Computed values

According to DFT (r2SCAN), Mg$_2$GaVO$_6$ (R3) (remark: without LO-TO splitting) has a top zone-centre optical mode of 789 1/cm.

At the DFT (r2SCAN) level, BiCuO$_3$ (Pnma) (remark: without LO-TO splitting) shows a top zone-centre optical mode of 687 1/cm.

At the DFT (r2SCAN) level, olivine LiMgPO$_4$ (remark: without LO-TO splitting) shows a top zone-centre optical mode of 1152 1/cm.

According to r2SCAN+rVV10, ordered Cd$_{0.75}$Zn$_{0.25}$Se (P-43m) (remark: without LO-TO splitting) has a top zone-centre optical mode of 197 1/cm.

At the DFT (r2SCAN) level, HfSiO4 (I41/amd) (remark: without LO-TO splitting) shows a top zone-centre optical mode of 1026 1/cm. Experimentally, it has a highest zone-centre phonon of 1018 cm⁻¹ (Raman spectroscopy).

At the r2SCAN+rVV10 level, Ba$_2$Zr$_6$BCl$_{17}$ (I4/m) (remark: without LO-TO splitting) shows a top zone-centre optical mode of 663 1/cm.

At the r2SCAN+rVV10 level, ordered Hg$_{0.2}$Cd$_{0.8}$Se (R3m) (remark: without LO-TO splitting) shows a top zone-centre optical mode of 199 1/cm.

At the r2SCAN+rVV10 level, Tl$_2$B$_2$Se$_7$ (C2/c) (remark: without LO-TO splitting) shows a top zone-centre optical mode of 657 1/cm.

At the DFT (r2SCAN) level, Gd$_3$(SeO$_3$)$_4$F (P6$_3$mc) (remark: has imaginary modes; without LO-TO splitting) shows a top zone-centre optical mode of 875 1/cm.

According to r2SCAN+U, Sr$_4$MnRuO$_8$ (Cmmm) (remark: without LO-TO splitting) has a top zone-centre optical mode of 762 1/cm.

At the DFT (r2SCAN) level, BaNd2PtO5 (P4/mbm) (remark: without LO-TO splitting) shows a top zone-centre optical mode of 717 1/cm.

At the DFT (r2SCAN) level, MgZrPt$_2$Bi$_2$ (I-42d) (remark: without LO-TO splitting) shows a top zone-centre optical mode of 221 1/cm.

At the r2SCAN+U level, PdCr$_2$O$_6$ (Pnnm) (remark: without LO-TO splitting) shows a top zone-centre optical mode of 684 1/cm.

According to r2SCAN+rVV10, AgTa$_2$F$_{12}$ (P-1) (remark: without LO-TO splitting) has a top zone-centre optical mode of 730 1/cm.

According to DFT (r2SCAN), BaPbP$_2$O$_7$ (Pnma) (remark: has imaginary modes; without LO-TO splitting) has a top zone-centre optical mode of 1154 1/cm.

At the r2SCAN+U level, ZnMn4F10 (R-3m) (remark: has imaginary modes; without LO-TO splitting) shows a top zone-centre optical mode of 428 1/cm.

At the r2SCAN+U level, NiGeF$_6$ (P-31c) (remark: without LO-TO splitting) shows a top zone-centre optical mode of 688 1/cm.

According to r2SCAN+rVV10, Mg$_2$Sn$_2$AsP$_3$ (C2) (remark: without LO-TO splitting) has a top zone-centre optical mode of 362 1/cm.

At the r2SCAN+rVV10 level, Sb(TeO$_3$)Cl (Pnma) (remark: has imaginary modes; without LO-TO splitting) shows a top zone-centre optical mode of 807 1/cm.

At the r2SCAN+rVV10 level, Sb2Se3 (P21/m) (remark: has imaginary modes; without LO-TO splitting) shows a top zone-centre optical mode of 218 1/cm. Experiment gives Sb2Se3 (Pnma) a highest zone-centre phonon of 213 cm⁻¹ (at 300 K, by Raman spectroscopy, on a single crystal).

At the DFT (r2SCAN) level, LaCu$_2$Sn$_2$ (P4/nmm) (remark: has imaginary modes; without LO-TO splitting) shows a top zone-centre optical mode of 205 1/cm.

According to r2SCAN+rVV10, Bi$_2$ZnO$_4$ (C2/m) (remark: without LO-TO splitting) has a top zone-centre optical mode of 521 1/cm.

At the DFT (r2SCAN) level, Sr$_5$Nb$_4$O$_{15}$ (P-3c1) (remark: without LO-TO splitting) shows a top zone-centre optical mode of 849 1/cm.

At the DFT (r2SCAN) level, MnCoAl$_2$ (P4/mmm) (remark: without LO-TO splitting) shows a top zone-centre optical mode of 351 1/cm.